Simulation summary

Crystal  Space group  System  Theory  Average volume per atom [A^3/atom]  lab value
Eu2Ru5Ge9  #139  -  PBE+U  17.1  -
Bi3Te2Se  #156  -3% strain applied along the [1-100] axis  PBE+D3(BJ)  31.6  -
Lu4RuAuAg2  #166  -  PET-OMAD-S (machine-learned potential)  20.5  -
yttrium oxide  #191  -  PBE  18.7  Y2O3 (Ia-3): volume 14.87 Å³/atom (diffraction)
Li3Cu4NbO8  #12  +1.2% strain applied along the [001] axis  MACE-MPA-0 (machine-learned potential)  10.1  -
Fe2CoPd  #123  (001)-plane biaxial strain: -1.5%  CHGNet 0.3.0 (machine-learned potential)  12.5  -
L10 NiFe  P4/mmm  started as Cmmm  PBEsol  10.8  volume 11.49 Å³/atom (diffraction)
fluorite-type AuGa2  -  -  WC  19.0  volume 18.57 Å³/atom (diffraction)
rock-salt germanium selenide  #225  P = 1 GPa  PBEsol  21.1  GeSe (Pnma) at ambient pressure: volume 22.57 Å³/atom (diffraction)
TiWCo4  #51  -  PET-OMat-S (machine-learned potential)  12.1  -
double perovskite Ba2CdOsO6  -  -  rev-vdW-DF2  14.6  -
Cd3STe2  Cm  -  r2SCAN  31.7  -